DFT results

Within PET-OMat-S (machine-learned potential), Sn2Ti4CN in P-3m1, #164 is found to have a V/N of 14.8 A^3/atom.

Mg3Zn5O8 in Pm (+2% uniaxial strain along [001]) was studied in MACE-MPA-0 (machine-learned potential), where its V/N equals 12.4 A^3/atom.

Ni3Sn2Sb2 in C2/m was studied in DFT-PBE, where its length of lattice vector a equals 12.33 Å, its cell length b equals 4.095 Å, its c-axis lattice parameter equals 5.304 Å, its crystal density equals 8.351 g/cm³, its average nearest-neighbor distance equals 2.595 Å and its interaxial angle β in the conventional cell equals 102.6 degrees.

Within DFT-r2SCAN, Ge3Si in P-3m1, #164 is found to have a V/N of 22.1 A^3/atom.

Cu2K3Rb3O2 in P-4m2, #115 was studied in SevenNet-0 (machine-learned potential) (remark: without LO-TO splitting), where its highest-frequency Γ mode without LO–TO splitting equals 254 1/cm.

InSc2Y2N5 in I4/mmm, #139 (+1% equibiaxial strain in (001)) was studied in DFT-PBE, where its length of lattice vector a equals 3.380 Å, its c-axis lattice parameter equals 23.49 Å, its crystal density equals 5.601 g/cm³, its average nearest-neighbor distance equals 2.277 Å, its shortest In–X distance (X in the first shell) equals 2.390 Å and its maximum distance from In to its first-shell neighbors equals 2.493 Å.

Within PET-OMat-S (machine-learned potential), MoW3O12 in P4mm, #99 (remark: without LO-TO splitting) is found to have a highest-frequency Γ mode without LO–TO splitting of 1013 1/cm.

Within SevenNet-l3i5 (machine-learned potential), Zn2MgO3 in P3m1, #156 (+2.25% equibiaxial strain in (0001)) is found to have a V/N of 12.6 A^3/atom.

AlAuCdSe4 in R3m, #160 was studied in DFT-PBEsol, where its V/N equals 24.5 A^3/atom.

Within DFT-PBEsol, Co5Fe in Cm, #8 (applied [001]–[010] shear of +3.6%) is found to have a density of electronic states g(E) within roughly 0.2 eV on either side of the Fermi level of 0.936 states/eV per atom, an electron spin polarization in an energy window around E_F of -52.63 %, a largest atomic spin magnetic moment of 2.401 Bohr magnetons, a strain energy of 3.620 meV atom⁻¹ and a τ of 3.035 GPa.

Ag5CdSn2 in Pmm2 was studied in DFT-r2SCAN, where its density of electronic states g(E) within roughly 0.2 eV on either side of the Fermi level equals 0.234 states/eV per atom.

Mn2SrBa3O6 in Cc, #9 was studied in PBE+U, where its E_f equals -2.63 eV/atom.

Measurements on unstrained Nb5N6 (P63/mcm) find a volume of 11.02 Å³/atom (diffraction). Nb5N6 in P63/mcm, #193 (-2% equibiaxial strain in (11-20)) was studied in DFT-PBEsol, where its V/N equals 10.6 A^3/atom.

Within DFT-r2SCAN, Al2BiLaO6 in P4/mmm, #123 (remark: doubtful) is found to have a CBM effective mass of 0.44 m_0.

Experiment gives CsH2PO4 (P21) a volume of 14.64 Å³/atom (diffraction). Within PBE+D3(BJ), low-temperature monoclinic CsH2PO4 is found to have a V/N of 15.0 A^3/atom.

FeBiZn3O6 in Cm, #8 was studied in PBE+U, where its E_f equals -1.67 eV/atom.

Within rSCAN, HfZrPb2Se6 in Cm, #8 is found to have an E_f of -1.02 eV/atom.

Within PW91, VSe in P63/mmc, #194 is found to have a density of electronic states g(E) within roughly 0.2 eV on either side of the Fermi level of 1.030 states/eV per atom, an average electron speed at the Fermi level of 2.411 10⁵ m/s, an electron spin polarization in an energy window around E_F of 40.03 % and a largest atomic spin magnetic moment of 1.754 Bohr magnetons.

Be2LiSiGe in P4/nmm, #129 (-1% equibiaxial strain in (001)) was studied in DFT-PBE, where its length of lattice vector a equals 3.717 Å, its c-axis lattice parameter equals 10.16 Å, its crystal density equals 2.973 g/cm³, its average nearest-neighbor distance equals 2.373 Å, its shortest Be–X distance (X in the first shell) equals 2.197 Å and its maximum distance from Be to its first-shell neighbors equals 2.387 Å.

When TiB (Pnma) is measured, a = 6.14, b = 3.06, c = 4.57 Å (polycrystal, Debye-Scherrer X-ray powder diffraction, on the paper's own axes) and the density is 4.5 g/cm³. TiB in Pnma was studied in DFT-PBEsol, where its length of lattice vector a equals 6.061 Å, its cell length b equals 3.034 Å, its c-axis lattice parameter equals 4.526 Å, its crystal density equals 4.684 g/cm³, its average nearest-neighbor distance equals 2.070 Å and its shortest B–X distance (X in the first shell) equals 1.805 Å.

Within PBE+SOC, Nb2SiC in P4/mmm, #123 (-1% equibiaxial strain in (001)) is found to have a density of electronic states g(E) within roughly 0.2 eV on either side of the Fermi level of 0.519 states/eV per atom and an average electron speed at the Fermi level of 5.719 10⁵ m/s.

Within DFT (LDA), SnGaFe2Pr in I4mm, #107 is found to have a V/N of 17.9 A^3/atom.

Within DFT-r2SCAN, AlGaZnO4 in Imma, #74 (+1.5% equibiaxial strain in (100)) is found to have a strain energy of 5.570 meV atom⁻¹ and a direction-averaged in-plane stress σ_ip (positive for tension) of 6.028 GPa.

As measured, unstrained Ga3Fe (tP16, P42/mnm) has a = 6.263, c = 6.556 Å. Within DFT-r2SCAN, Ga3Fe in P42/mnm, #136 (+2.4% equibiaxial strain in (001)) is found to have a length of lattice vector a of 6.334 Å, a c-axis lattice parameter of 6.328 Å, a crystal density of 6.933 g/cm³, an average nearest-neighbor distance of 2.380 Å, a shortest Fe–X distance (X in the first shell) of 2.378 Å and a maximum distance from Fe to its first-shell neighbors of 2.816 Å.

Within MACE-MPA-0 (machine-learned potential), monoclinic NbAlO4 is found to have a V/N of 12.3 A^3/atom.

Cd4SeTe3 in R3m, #160 (at p = 2 GPa) was studied in PET-OMat-S+D3(BJ) (machine-learned potential), where its V/N equals 31.7 A^3/atom.

Within PET-OMAD-S (machine-learned potential), NbP in P-6m2 is found to have an arithmetic mean of the Voigt and Reuss shear moduli of 101.1 GPa, an aggregate Young's modulus Y (VRH) of 254.4 GPa, a C11 of 240.7 GPa, a C12 of 106.0 GPa, a C13 of 144.5 GPa and a C33 of 355.1 GPa.

Within LAK, AlGa2InAs4 in R3m, #160 (uniaxial [0001] strain of -3%) is found to have a computed minimum direct band gap of 0.957 eV.

HfC in P63/mmc was studied in DFT-PBEsol, where its V/N equals 14.5 A^3/atom.

LaSc2BiO6 in R32 was studied in DFT-PBE, where its CBM effective mass equals 0.51 m_0.

GaFe3C in Pm-3m, #221 (antiferromagnetic order between adjacent (111) planes) was studied in DFT-PBEsol, where its density of electronic states g(E) within roughly 0.4 eV on either side of the Fermi level equals 1.051 states/eV per atom, its largest atomic spin magnetic moment equals 1.112 Bohr magnetons and its total energy with respect to the ferromagnetically initialised solution equals 32.42 meV per Fe atom.

Within HSE06@PBE, InAgKCsCl6 in P4/nmm, #129 is found to have a computed minimum direct band gap of 2.230 eV.